Simulation summary

Hf3Mo2C3N2 in I4/mmm, #139 by SevenNet-0 (machine-learned potential) => V/N 11.6 Å^3/atom
BaAgPO4 in P-421m, #113 by PBEsol => heat of formation -2.12 eV/atom
orthorhombic Sb2Se3 in Pnma by HSE06+D3 => average electron effective mass 0.31 m_e; vs lab value: electron mass 2.2 m_e
Pb5Sn2Se2Te5 in R3m by r2SCAN => heat of formation -0.48 eV/atom
Mn2P in I4/mcm, #140 by MACE-MPA-0 (machine-learned potential) => G_Hill 70.66 GPa, Hill Young's modulus EH 185.8 GPa, second-order elastic constant C11 320.1 GPa, second-order elastic constant C12 146.8 GPa, second-order elastic constant C13 99.35 GPa, second-order elastic constant C33 216.1 GPa
C10H14O4Pt in P-1, #2, at 2 gigapascals by HSE06+D3 => V/N 8.3 Å^3/atom; vs lab value: C10H14O4Pt (P-1) at ambient pressure: volume 9.54 Å³/atom (200 K, diffraction)
TiSSe in I212121, #24, +1% [010] uniaxial strain by HSE06 => theoretical band-gap energy 1.70 eV
beta-Co, -3% [001] uniaxial strain by r2SCAN => theoretical band-gap energy 0.00 eV; vs lab value: unstrained Co (A1, Fm-3m): band gap 0 eV (metallic, no gap)